First-principles data

At the HSE06 level, a (001)-oriented slab of LaCuIn2 (around 11 Å in thickness, indices relative to the ordered structure's axes, outermost In exchanged for Ga) shows a computed band gap of 0.0 eV. At the HSE06 level, the (100) face of orthorhombic Ba2Cu3O5 (space group Cmmm) (4.0 Å thick) shows a computed band gap of 0.0 eV. At the HSE06 level, monoclinic Ga5AlN3Sb3 (space group Cm) shows a computed band gap of 0.4 eV. According to HSE06, the (001) face of orthorhombic BaSrGe3 (space group Cmcm) (6.3 Å thick) has a computed band gap of 0.0 eV. At the HSE03 level, the (001) face of monoclinic Cr2Hf2C3 (space group C2/m) (4.8 Å thick) shows a computed band gap of 0.0 eV. According to HSEsol, the (100) face of tetragonal Zr4N3 (space group I4/mmm) (4.5 Å thick) has a computed band gap of 0.0 eV. According to HSE06, B1 zirconium(III) nitride has a computed band gap of 0.0 eV. Experiment gives it a band gap of 0 eV (a metal, no gap). At the r²SCAN level, the (11-20) face of trigonal Li3AcBi2 (space group P-3m1) (4.8 Å thick) shows a computed band gap of 1.1 eV. At the HSE06 level, BaSb2B2O7 (space group R32) shows a computed band gap of 3.5 eV. According to HSE06, the (110) surface of MgTiAu4 (space group P4/mmm) (7.2 Å film) has a computed band gap of 0.0 eV. At the r²SCAN level, In3GaTe3Se (space group P1) shows a computed band gap of 0.0 eV. At the HSE06 level, the (110) surface of MgRhSb (space group F-43m) (13.1 Å film) shows a computed band gap of 0.0 eV. At the HISS level, orthorhombic SrCa2In2Ge (space group Cmcm) shows a computed band gap of 0.0 eV. At the HSE12 level, tetragonal Y4Ni6TlInGe8 (space group I-42m) shows a computed band gap of 0.0 eV. According to HSE06, trigonal BaYPt2P2 (space group P-3m1) has a computed band gap of 0.0 eV. According to LDA, tetragonal Sn5SSe4 (space group I4/mmm) has a computed band gap of 0.0 eV.